| Compound | Space group | System | experiment | Method | Computed smallest direct gap [eV] |
|---|---|---|---|---|---|
| SiO$_2$ (silica) | P2$_1$/c | - | SiO2 (P42/mnm): optical gap 8.75 eV (single crystal, 290 K, optical absorption threshold) | DFT (r2SCAN) | 6.340 |
| scandium molybdenum nitride ScMoN$_3$ | Cmcm | - | - | hybrid DFT (HSE06) | 1.308 |
| CdSO₄ (anhydrous cadmium sulfate) | I-4, No. 82 | - | - | GW (G0W0 from PBEsol) | 6.934 |
| brownmillerite-type Sr$_2$In$_2$O$_5$ | - | +1.6% uniaxial strain along [100] | - | SG4 | 0.945 |